Simulation summary

KNaIn2Te4 (I-4) by HSE06 hybrid DFT -> volume per atom 40.3 A^3/atom
FeCo3B (Cmcm) by DFT (PBE) -> formation energy -0.12 eV per atom
Rb2PbPdF6 (Fm-3m) by r2SCAN meta-GGA -> net spin moment 0.00 μB/atom
Bi2AcO4Cl (P4/mmm) by r2SCAN+rVV10 -> frequency of the softest optical mode at the Brillouin-zone center 50 1/cm, max. Gamma-point phonon frequency (incl. LO/TO splitting) 516 1/cm
Y3Au3Sb4 (I-43d) by r2SCAN meta-GGA -> volume per atom 24.3 A^3/atom [lab value: volume = 23.66 Å³/atom (diffraction)]
K3Na12I5F10 (P4/mmm) by r2SCAN meta-GGA -> volume per atom 21.1 A^3/atom
CoFe3V2O10 (C2) by a study of an altermagnet's splitting in HSE06 (with r2SCAN+U's k-mesh correction) (remark: from a coarse k-mesh) -> mean AM spin splitting at the HSE06 level 0.237 eV
MnVO3 (Cc) by r2SCAN+rVV10 -> max. atomic moment 3.74 μ_B, Js 1.39 T, abs(P(EF)) 100 %, ferromagnetic stabilization energy relative to the lowest competing magnetic order 11 meV per magnetic atom